Calculated properties

According to r²SCAN, trigonal K3V5O14 [No. 157] has a bulk modulus K of 44 GPa.
According to r²SCAN, triclinic LiGdCd10O8S4 [No. 1] has a bulk modulus K of 60 GPa.
According to r2SCAN+rVV10, orthorhombic BiIn2O3F3 [No. 57] has a bulk modulus K of 110 GPa.
According to r²SCAN, cubic ordered Sn0.125Ge0.875 [No. 215] has a bulk modulus K of 65 GPa.
At the r²SCAN level, rhombohedral Co3Ni4Al4Si14 [No. 166] shows a bulk modulus K of 145 GPa.
At the r²SCAN level, cubic CaZrSb2 [No. 227] shows a bulk modulus K of 60 GPa.
At the r²SCAN level, BeAl4B2O10 [P-1] shows a bulk modulus K of 244 GPa.
According to r²SCAN, tetragonal Mn2Rh2Sb [No. 115] has a bulk modulus K of 147 GPa.
According to r2SCAN+rVV10, CsLuZn2Te4 [P-3m1] has a bulk modulus K of 39 GPa.
According to r²SCAN, NaLiCdGeO4 [Pc] has a bulk modulus K of 77 GPa.
At the r²SCAN level, orthorhombic ZrSiO [No. 63] shows a bulk modulus K of 138 GPa.
According to r2SCAN+U+rVV10, triclinic Cu9O8(O2) [No. 2] has a bulk modulus K of 112 GPa.
At the r²SCAN level, hexagonal ScNi3B2 [No. 191] shows a bulk modulus K of 219 GPa.
According to r2SCAN+rVV10, hexagonal NiPdTe3 [No. 186] has a bulk modulus K of 66 GPa.
At the r²SCAN level, monoclinic Y4Hf5N10 [No. 10] shows a bulk modulus K of 194 GPa.
According to r2SCAN+rVV10, trigonal Th2ScBi2Se [No. 164] has a bulk modulus K of 80 GPa.
At the r²SCAN level, monoclinic Ni5Zn3Ga2 [No. 12] shows a bulk modulus K of 174 GPa.
According to r2SCAN+rVV10, cubic ordered In0.5Al0.5P [No. 216] has a bulk modulus K of 80 GPa.
At the r²SCAN level, triclinic Ag3BiRu2(SO4)6 [No. 2] shows a bulk modulus K of 45 GPa.
According to r2SCAN+rVV10, In3Ga3As2Se6 [P2] has a bulk modulus K of 39 GPa.
At the r²SCAN level, monoclinic CuAg5 [No. 12] shows a bulk modulus K of 110 GPa.
At the r²SCAN level, tetragonal LiTb2Ni2 [No. 127] shows a bulk modulus K of 65 GPa.
When MoN (P63mc) is measured, the bulk modulus is 360 GPa (polycrystal, ultrasonic velocities). According to r²SCAN, MoN [Pm-3m] has a bulk modulus K of 333 GPa.
At the r²SCAN level, hexagonal Nb5NiGe3 [No. 193] shows a bulk modulus K of 193 GPa.